Calculated properties

[r²SCAN] Ba₂AgAu₂ (P4/mbm, no. 127): Vzz(Au) = 15.8 ×10²¹ V/m², gold electric field gradient (EFG) asymmetry parameter = 0.07, absolute value of eQV_zz/h at the gold nucleus = 209 MHz, highest Au NQR frequency = 105 MHz
[r²SCAN] β-silver gallate, neutral Ga-site vacancy (VGa), Ga-rich: unrelaxed defect formation energy = 9.81 eV
[G0W0 from HSE06] Cu₃SbSe₄ (I4̄2m, no. 121), on the HSE06 structure: computed minimum direct energy gap = 0.36 eV [lab value: band gap = 0.31 eV]
[r2SCAN+rVV10] InAlS₃ (Cmc2₁, no. 36): per-axis rms displacement of In atoms from equilibrium at 0 K = 0.042 Å, per-axis rms displacement of Al atoms from equilibrium at 0 K = 0.056 Å, per-axis rms displacement of S atoms from equilibrium at 0 K = 0.051 Å
[G0W0 from PBE] rutile titania, on the r2SCAN structure: computed minimum direct energy gap = 3.26 eV [lab value: smallest direct gap = 3.2 eV (rutile)]
[r2SCAN + spin-orbit coupling] YSi3N5 (P212121), electrons: maximum PF/τ at 900 K = 19 ×10¹⁰ W/(m K² s)
[r2SCAN with HSE06 band edges] scandium sesquisulfide (C2/m, no. 12), Mn substituting for Sc (MnSc), site 2a at 0 0 0, in the growth that favours it most: formation energy in the +1 charge state with the Fermi level at the valence band maximum = 0.00 eV, formation energy in the 0 charge state with the Fermi level at the valence band maximum = 0.27 eV
[HSE06] Cs2Y7CBr18 (R-3): computed band gap Eg = 0.3 eV
[r2SCAN+U] Ni1.25Mg0.75GeO4 (Fd-3m), random alloy: spin magnetisation per atom = 0.00 μ_B/atom
[r2SCAN + spin-orbit coupling] Fe₂Ni₆Ge (C2/m, no. 12): orbital moment μL of Fe for b-axis magnetisation = 0.054 μB, orbital moment per Fe atom for M ∥ [0.91 0 1] = 0.053 μB
[HSE06] theta-Al2O3 (C2/m), vacancy of O next to a vacancy of O (remark: v_O–v_O(+4) is lower with its parts further apart; v_O–v_O(+4) may not be converged): net magnetic moment of the defect with charge +4 = 0 μB
[r²SCAN] TaVPt₂ (Cmmm, no. 65) (remark: The state that began with all its spins parallel has lost its moments, and lies 92 meV per spin above this order in r2SCAN, which is far less than parallel spins do in the model. So its spins don't follow the model, and none of these values can be relied on): Néel temperature = 408 K, largest spin-wave velocity = 120 km s⁻¹
[r2SCAN+rVV10] Sr5As2 (C2/c): convex hull distance ΔE_hull = 58 meV/atom, Fermi-level density of states = 0.012 per eV per atom, bare electronic specific heat coefficient γ = 0.21 mJ/(mol K²)
[r2SCAN + spin-orbit coupling] C₃H₁₁AlOSi (C2/c, no. 15), holes in the valence band (remark: The holes are so heavy that they may hop rather than move in bands, which the calculation assumes): maximum PF/τ at 300 K = 9.7 ×10¹⁰ W/(m K² s), maximum PF/τ at 600 K = 15 ×10¹⁰ W/(m K² s), maximum PF/τ at 900 K = 15 ×10¹⁰ W/(m K² s)
[r2SCAN+U] BaCoₓMg₁₋ₓF₄ (x = 0.25) (Cmc2₁, no. 36), randomly substituted solid solution: spin magnetisation per atom = 0.00 μ_B/atom
[r2SCAN with HSE06 band edges] ZnRh2Se4 (Fd-3m), Mn on Rh's site, in the growth that favours it most: formation energy in the +1 charge state with the Fermi level at the valence band maximum = -0.06 eV, formation energy in the 0 charge state with the Fermi level at the valence band maximum = 0.53 eV, formation energy in the -1 charge state with the Fermi level at the valence band maximum = 1.43 eV
[r2SCAN+rVV10] Pb(001) bonded to TiN(001) (rock salt type): angle of contact = 40 degrees
[r²SCAN] Y₄ZnGe₃ (Pmm2, no. 25): intraband plasma frequency = 2.36 eV, Fermi velocity vF (rms) = 3.16 ×10⁵ m/s, λ × ρ0 = 30.3 ×10⁻¹⁶ Ω m², smallest intraband plasma frequency = 0.74 eV, ωp,max = 3.50 eV, product of bulk resistivity and mean free path (ρ0λ) along the optimal axis = 14.1 ×10⁻¹⁶ Ω m²
[r²SCAN] Y₅Ru₂O₁₂ (C2/m, no. 12): computed band gap Eg = 1.3 eV
[r2SCAN with HSE06 band edges] ordered Cd₀.₇₅Zn₀.₂₅O (Pmn2₁, no. 31), Mn substituting for Zn (MnZn) (remark: further charges may be stable): no-phonon line energy for electron trapping by the defect in charge state +3 = 0.68 eV
[r2SCAN+rVV10 with HSE06 band edges] TiW(100) [Fd3̄m] [bcc (100)]/B₄C(010) [Cm] interface (remark: this method failed a lab check: a barrier's change between two metals on one substrate): n-type barrier height = 2.47 eV, p-type barrier height = 1.32 eV
[r²SCAN] Sc3Pd2Pt (P-3m1): Vzz(Pt) = 0.54 ×10²¹ V/m², platinum electric field gradient (EFG) asymmetry parameter = 0.00
[r2SCAN + spin-orbit coupling] Fe₆CoSi (P4/mmm, no. 123): silicon orbital moment m_orb for S ∥ c = -0.002 μB, silicon orbital moment m_orb for S ∥ a = -0.002 μB
[r²SCAN] Ba2MgAu6Al (R-3m): Vzz(Au) = -18.7 ×10²¹ V/m², gold electric field gradient (EFG) asymmetry parameter = 0.49, absolute value of eQV_zz/h at the gold nucleus = 248 MHz, highest Au NQR frequency = 129 MHz
[r2SCAN+rVV10] amorphous Sb20Se67Te13: mean number of nearest neighbours = 2.295, formation energy per atom = -0.039 eV/atom
[r²SCAN] PdCu2AgAu (C2/m), 197Au Mössbauer spectrum: Au quadrupole splitting = 0.58 mm/s, Vzz(Au) = 5.15 ×10²¹ V/m², gold electric field gradient (EFG) asymmetry parameter = 0.58
[r2SCAN+U] RbWO(P₂O₇) (P2₁/c, no. 14), at 300 K: % of heat-carrying phonon scattering from 4ph processes = 14, percentage of lattice thermal conductivity from wave-like tunnelling = 32
[r2SCAN + spin-orbit coupling] CrSnSe₃ (R3̄, no. 148): chromium orbital moment m_orb for S ∥ c = -0.010 μB, chromium orbital moment m_orb for S ∥ a = 0.002 μB
[HSE06 + spin-orbit coupling] 6H-zinc(II) sulfide, CB electrons: thermoelectric power (TEP) at 900 K with doping of 1e+18 per cubic centimetre = -434 μV/K, thermoelectric power (TEP) at 900 K with doping of 1e+19 per cubic centimetre = -242 μV/K
[r²SCAN] amorphous iron-tantalum-boron (75 at.% Fe, 8 at.% Ta and 17 at.% B) (remark: a learned potential made the glass; the density missed its lab check): Young's modulus = 166.350 GPa, mean coordination by solid-angle shells = 12.210, mean bond length by solid-angle shells = 2.518 Å
[r²SCAN] Sr₂IrAu₃Sn₄ (P4̄m2, no. 115): absolute value of eQV_zz/h at the iridium nucleus = 62.1 MHz, highest Ir NQR frequency = 31.0 MHz
[r²SCAN] Y5Ni2Si (I4/mcm): number of electrons per f.u. not assigned to any atom = 0.12